| Crystal | Space group | Case | Theory | Remark | Mean atomic volume [Å³/atom] | measured |
|---|---|---|---|---|---|---|
| CClN | Pmmn | - | r2SCAN+D3(BJ) | - | 19.6 | volume = 21.63 Å³/atom (diffraction) |
| zinc copper molybdenum oxide (ZnCuMo2O8) | P-1 | at a pressure of 16 GPa | r2SCAN | - | 10.0 | - |
| ordered Si3.5Ge0.5C3 | R3m | at a pressure of 3 GPa | LDA | - | 11.4 | - |
| intermetallic Ru2NiAl3 | P4/mmm | - | AM05 | - | 12.7 | - |
| ordered Ba0.5Sr0.5Al2O4 | P-31m | - | SevenNet-l3i5 (machine-learned potential) | - | 14.0 | - |
| intermetallic Pt2NiCu9 | Cmmm | +3% biaxial strain parallel to (001) | EAM (force field) | - | 11.9 | - |
| C2H6Hg | P2_1/c | at a pressure of 2 GPa | PET-MAD-S 1.6+D3(BJ) (machine-learned potential) | - | 9.2 | - |
| ordered CoNiGe0.5Si0.5 | P4mm | - | TM | doubtful | 11.4 | - |